Simulation summary

Compound	Space group	Case	Method	Remark	Result	measured
Sc4SbTe3	No. 13	-	HSE06	doubtful: it includes the strain energy of another functional's geometry	energy relative to the I4/mmm order 0.519 meV/atom	-
Sr3ZnO4	Pm-3m	-	HSE03	-	calculated smallest direct gap 1.096 eV; hole mass (harmonic mean over directions) 0.936 m_e	-
SrTlO6Br	No. 149	keeping the SrTlO6I lattice	PBEsol	-	shear modulus (Hill average) 29.11 GPa; Young's modulus (Hill average) 75.74 GPa; elastic constant C11 143.1 GPa; elastic constant C12 79.24 GPa; elastic constant C13 27.82 GPa	-
Mg2WMoN4	P-6m2	-	PBEsol	-	hole mass (harmonic mean over directions) 0.389 m_e	-
LaSO	No. 64	-	HSE06	-	calculated band gap 2.55 eV	optical gap 2.56 eV (the onset of absorption within the sulphur pairs, at an unstated temperature, by diffuse reflectance, on a powder)
C2N2O	No. 61	-	r²SCAN+D3(BJ)	-	density 1.559 g/cm³; mean distance to the nearest neighbour 1.183 Å; lattice constant a 6.563 Å; lattice constant b 12.15 Å; lattice constant c 7.267 Å; mean distance from the O site to its 2 nearest neighbours 1.302 Å	-
Mg4Zn3O7	R-3m	at 8 GPa	r2SCAN	-	hole mass (harmonic mean over directions) 1.242 m_e	-
C10H8ClN3	No. 2	-	LDA	-	formation energy -0.10 eV/atom	-